Compound & Symmetry & System & Functional & Remark & Result & experimental value \\
\hline
LaCuSb & P6₃/mmc & - & PBEsol & - & minimum optical phonon frequency ω_min at the Γ point (imaginary modes negative) 48.24 cm-1 & - \\
NpIr₂Ge₂ & I4/mmm & - & SevenNet-l3i5 (machine-learned potential) & - & atomic volume 18 Å^3/atom & - \\
Mg₂Ga₂O₅ & P6₃/mmc & - & PBEsol & - & calculated lowest direct band-gap energy E_dir 2.424 eV & - \\
Co₂PdCu₂ & C2/m & - & r2SCAN & doubtful: it includes the strain energy of another functional's geometry & formation enthalpy 0.1 eV per atom & - \\
fcc Ir & Fm-3m & +3% biaxial strain in the (110) plane, other dimensions held & MEAM (force field) & - & E_strain 64.89 meV/atom; mean in-plane stress σ_∥ (positive = tensile) 22.54 GPa & - \\
TaMoS₂Se₂ & - & free-standing 2D crystal & rev-vdW-DF2 & doubtful & electron work function 6.0 eV & - \\
MgCo₆GaC₂ & Fm-3m & - & PBEsol & - & second-order elastic constant C44 97.79 GPa; largest local spin magnetic moment μ_spin 0.171 Bohr magnetons; Poisson's ratio (Voigt–Reuss–Hill average) 0.279; polycrystalline longitudinal elastic wave velocity v_l 7.221 km s⁻¹; transverse wave speed c_T in a polycrystalline solid 3.998 km s⁻¹; Debye temperature from elastic constants 612.0 K & - \\
MoWN₄ & P-6m2 & biaxially strained by +2% in the (11-20) plane & HSE06 & - & m_e* 0.59 mₑ & - \\
Ga₂Si₂O₇ & C2/m & -1.2% [001] uniaxial strain & TASK & - & calculated lowest direct band-gap energy E_dir 5.804 eV & - \\
Ti₃VSe₃Te₅ & P3m1 & - & r²SCAN+rVV10 & - & density of states N(E) averaged over approximately E_F ± 0.4 eV 0.431 states/eV per atom; spin polarisation of the electronic states near the Fermi level 14.52 %; largest local spin magnetic moment μ_spin 1.315 Bohr magnetons & - \\
Ru3CuGa4 & R-3m & - & AM05 & - & density of states N(E) averaged over approximately E_F ± 0.2 eV 0.278 states/eV per atom & - \\
CdCu₂O₃ & Cmmm & - & r2SCAN & - & density of states N(E) averaged over approximately E_F ± 0.2 eV 0.312 states/eV per atom & - \\
Mg₂AgAlTe₄ & I-42m & biaxially strained by -0.5% in the (100) plane & r²SCAN+rVV10 & - & m_e* 0.17 mₑ & - \\
C₅H₄P₂O₃Se₂ & P-1 & under 2 GPa pressure & HSE06+D3 & - & calculated lowest direct band-gap energy E_dir 2.329 eV; hole eff. mass (directional harmonic avg.) 1.739 mₑ & - \\
GeBi₂S₂Te₂ & Pmm2 & under 2 GPa pressure & r²SCAN+SOC & - & atomic volume 29 Å^3/atom & - \\
Cd2Zn2SeTe3 & Fmm2 & - & PET-OMAD-S (machine-learned potential) & - & formation enthalpy -0.4 eV per atom & - \\
antimony sesquioxide (Sb₂O₃) & P2₁/m & under 4 GPa pressure & r²SCAN+D4 & - & calculated lowest direct band-gap energy E_dir 2.907 eV & Sb2O3 (Pccn) at ambient pressure: band gap 3.32 eV (powder, UV-Vis diffuse reflectance) \\
MgAg₂ZrSe₄ & I-4 & with the lattice vectors of MgAg₂TiSe₄ & r²SCAN+D3(BJ) & - & m_e* 0.70 mₑ & - \\
In₃BAs₄ & Amm2 & - & PBEsol & - & calculated E_gap 0.0 eV & - \\
PuIn₂ & Cmmm & biaxially strained by +2.25% in the (100) plane & PBEsol & not the ground state & first-shell Pu bond distance (max.) 3.409 Å; (100) out-of-plane strain -1.740 % & - \\
Au3Ni4In2 & C2/m & - & r²SCAN+SOC & - & density of states N(E) averaged over approximately E_F ± 0.2 eV 0.497 states/eV per atom & - \\
Zr₆AlCrO₂ & Amm2 & under 4 GPa pressure & HSE06 & - & calculated E_gap 0.0 eV & - \\
AgAuCl4 & C2/m & - & r2SCAN & - & calculated E_gap 0.7 eV & - \\
Hf₂Sn₃S₄Se₆ & P3m1 & biaxially strained by -0.75% in the (0001) plane & B3LYP & - & calculated lowest direct band-gap energy E_dir 2.126 eV & - \\
UCuAs₂ & P4/nmm & - & HISS & - & calculated E_gap 0.0 eV & - \\
MgZnO₂ & C2/m & biaxially strained by -1.5% in the (001) plane & PBEsol & - & m_e* 0.28 mₑ & - \\
Ba4Zr3O10 & I4/mmm & at 8 GPa & r2SCAN & - & change in cell volume -4.973 % & - \\
Nb₂CSe₂ & R-3m & R-3m before relaxation & HSE06+D3(BJ) & - & bulk modulus B 90 GPa & - \\
Pb₅SnZnSe₇ & R3m & under 6 GPa pressure & MACE-MPA-0 (machine-learned potential) & - & atomic volume 25 Å^3/atom & - \\
Nb₈Mn & I4/mmm & - & r2SCAN & - & bulk modulus B 184 GPa & - \\
Sr6In2O & Fm-3m & - & r²SCAN+rVV10 & - & formation enthalpy -0.9 eV per atom & - \\
Fe₂Pd₅ & C2/c & - & EV93 & - & calculated E_gap 0.0 eV & - \\